According to MS1, cubic Ga2MoNaF6 (Fm-3m) has a magnetic moment of 0.30 μ_B/atom.
At the DFT-r2SCAN level, tetragonal Al2Mn (P4/mmm) (in the unit cell of MnGa2) shows a magnetic moment of 0.62 μ_B/atom.
At the WC level, tetragonal AuPt6Fe (P4/mmm) shows a magnetic moment of 0.54 μ_B/atom.
According to DFT-PBEsol, rhombohedral Pb2RuCaO6 (R-3) (+1.5% [1-100] uniaxial strain) has a magnetic moment of 0.15 μ_B/atom.
At the DFT-HSE06 level, Lu2MnIr4As3 (P-4m2) (remark: not the ground state) shows a magnetic moment of 0.38 μ_B/atom.
According to SCAN+rVV10, trigonal CuNiRh4 (P3m1) (-0.8% [0001] uniaxial strain) has a magnetic moment of 0.38 μ_B/atom.
At the LDA+U level, orthorhombic CrCaF5 (Immm) shows a magnetic moment of 0.00 μ_B/atom.
At the DFT-PBEsol level, cubic Co3Nb (Fm-3m) (in the unit cell of NbCu3) shows a magnetic moment of 0.94 μ_B/atom. Experiment gives unstrained Co3Nb (C15, Fd-3m) a saturation moment per atom of 0.128 μB.
At the DFT (LDA) level, tetragonal PtCr2WC (P4/mmm) ((001) plane strained biaxially by +1%) shows a magnetic moment of 0.00 μ_B/atom.
According to vdW-DF2, orthorhombic CrCu2SiSe4 (Pmn21) has a magnetic moment of 0.50 μ_B/atom.
According to rVV10, orthorhombic CoFe7 (Pmmm) (in the unit cell of Fe7Pt) has a magnetic moment of 2.34 μ_B/atom.
According to DFT-PBEsol, tetragonal Fe2MnSi (P4/mmm) has a magnetic moment of 0.78 μ_B/atom. Experimentally, Fe2MnSi (Fm-3m) has a saturation moment per atom of 0.525 μB (magnetization).